Calculated properties

orthorhombic lead vanadium oxide (PbV<sub>2</sub>O<sub>6</sub>) (No. 62), shear strain of +2.4% between the [001] and [010] directions by PET-OMat-S (machine-learned potential) => strain energy 1.001 meV atom⁻¹, shear stress 1.016 GPa
tetragonal AgI (No. 129), biaxially strained by -1.5% in the (001) plane by GFN1-xTB (tight binding) (remark: doubtful: it relaxed to a cell whose proportions differ from the given one's by over 8%) => V/N 31.1 Å³/atom [experiment: unstrained AgI (P6mm): volume = 34.45 Å³/atom (diffraction)]
rhombohedral Au1 O2 Sb1 (No. 166), at a pressure of 2.5 GPa by LDA => theoretical energy band gap 0.00 eV
B3 AlP by CHGNet 0.3.0 (machine-learned potential) => V/N 20.9 Å³/atom